{"formula": "TiIrCuAl", "sg": "F-43m", "xc": "r²SCAN+D3(BJ)-ATM", "atomic volume [A^3/atom]": 13.8}
{"formula": "BaPdAg2 intermetallic", "sg": "R-3m, no. 166", "xc": "DFT (PBEsol)", "atomic volume [A^3/atom]": 25.2}
{"formula": "Cs2Li3At5", "sg": "C2/m, no. 12", "xc": "PET-MAD-S 1.6 (machine-learned potential)", "remark": "doubtful: it relaxed to a cell whose proportions differ from the given one's by over 8%", "atomic volume [A^3/atom]": 44.4}
{"formula": "TaNi6Cu5 intermetallic", "sg": "P2/m, no. 10", "xc": "SevenNet-l3i5 (machine-learned potential)", "atomic volume [A^3/atom]": 11.7}
{"formula": "YSc2CuAl3Ge2", "sg": "Amm2, no. 38", "xc": "DFT (r2SCAN)", "atomic volume [A^3/atom]": 18.0}
{"formula": "NbPt7 intermetallic", "sg": "Fmmm, no. 69", "xc": "DFT (r2SCAN)", "atomic volume [A^3/atom]": 15.5}
{"formula": "SnGeTe4", "sg": "I-4, no. 82", "xc": "DFT (r2SCAN)", "remark": "doubtful: it relaxed to a cell whose proportions differ from the given one's by over 8%", "atomic volume [A^3/atom]": 38.1}
{"formula": "FePt3Cu4", "sg": "P-1", "xc": "DFT (r2SCAN)", "atomic volume [A^3/atom]": 13.3}
{"formula": "Pd2Co8Ni intermetallic", "sg": "C2/m, no. 12", "xc": "DFT (r2SCAN)", "atomic volume [A^3/atom]": 11.6}
{"formula": "Sc6SnGeN", "sg": "F-43m, no. 216", "xc": "DFT (r2SCAN)", "atomic volume [A^3/atom]": 19.4}
{"formula": "NaCl-type americium phosphide", "xc": "DFT (r2SCAN)", "atomic volume [A^3/atom]": 23.7, "lab value": "volume 23.29 Å³/atom (diffraction)"}
{"formula": "Hf5Zn2Al", "sg": "Fmmm", "xc": "DFT (r2SCAN)", "atomic volume [A^3/atom]": 19.0}
{"formula": "Zr2Ta3Ir intermetallic", "sg": "P6_3/mmc, no. 194", "xc": "DFT (PBEsol)", "atomic volume [A^3/atom]": 18.9}
{"formula": "Hg3InGa2Te3I3", "sg": "P31m, no. 157", "xc": "r²SCAN+D3(BJ)", "atomic volume [A^3/atom]": 34.5}
{"formula": "thallium indium zirconium telluride TlIn3ZrTe4", "sg": "P-1, no. 2", "xc": "DFT (PBEsol)", "atomic volume [A^3/atom]": 30.1}
{"formula": "Lu2SbPO8", "sg": "P-42m, no. 111", "xc": "MACE-MPA-0 (machine-learned potential)", "atomic volume [A^3/atom]": 11.6}